DFT results

formula  symmetry  system  method  result  measured
Mg3Al2Si3O12 garnet  -  -  PBEsol, Reuss's bound at 300 K, on the crystal relaxed again in that  bulk elastic modulus 158 GPa  bulk modulus 176.6 GPa (pyrope, 298 K, adiabatic, Voigt-Reuss-Hill average)
KV4O10  No. 63  -  r²SCAN+U  spin moment at the V site 0.29 μB  -
alpha-MoO3  -  geometry: r2SCAN-rVV10  QSGW with the vertex  calculated smallest direct band-gap energy Eg,dir 5.37 eV  MoO3 (orthorhombic alpha-MoO3, Pnma): smallest direct gap 3.2 eV (nanostructure, diffuse reflectance spectroscopy)
La5Ge3  No. 193  -  B3LYP  a-axis lattice constant 9.116 angstrom; cell parameter along the c axis 7.114 angstrom  a = 8.958, c = 6.795 Å (Mn5Si3 type, x-ray diffraction)